| Compound | Symmetry | Method | Atomic volume [Å^3/atom] | measured |
|---|---|---|---|---|
| HfMn6Sn6 | P6/mmm | DFT-r2SCAN | 18.6 | - |
| Ti$_8$ON$_7$ | Fm-3m, #225 | DFT-r2SCAN | 9.5 | - |
| Sr4OS3 | Pmn21 | DFT-r2SCAN | 30.2 | - |
| AuIn2 | Fm-3m | DFT-r2SCAN | 23.6 | volume = 22.91 Å³/atom (diffraction) |
| KNbF6 | P42/mcm | DFT-r2SCAN | 16.7 | KNbF6 (P-4c2): volume = 16.85 Å³/atom (diffraction) |
| CrSi2 | I4/mmm | DFT-r2SCAN | 11.6 | CrSi2 (P6422): volume = 12.02 Å³/atom (diffraction) |
| zincblende Sn$_{0.5}$Ge$_{0.5}$ | - | DFT-r2SCAN | 28.8 | - |
| Zn5Se4S | R3m | DFT-r2SCAN | 22.1 | - |
| Zr$_3$SiC | Cmcm, #63 | DFT-r2SCAN | 17.3 | - |
| Be$_2$Sn$_2$AsP$_3$ | C2, #5 | DFT-r2SCAN | 20.5 | - |
| Bi$_2$GeO$_5$ | Cmc2$_1$, #36 | DFT-r2SCAN | 14.7 | volume = 14.46 Å³/atom (diffraction) |
| VGe | P2$_1$3, #198 | DFT-r2SCAN | 14.2 | - |
| In$_2$GeSe | I-42d, #122 | r2SCAN+rVV10 | 29.2 | - |
| Fe3Ge | Pm-3m | DFT-r2SCAN | 12.3 | Fe3Ge (P63/mmc): volume = 12.21 Å³/atom (diffraction) |
| LaBN$_2$ | P-1, #2 | r2SCAN+rVV10 | 12.6 | volume = 12.64 Å³/atom (diffraction) |
| orthorhombic NiGe | - | DFT-r2SCAN | 13.3 | volume = 13.40 Å³/atom (diffraction) |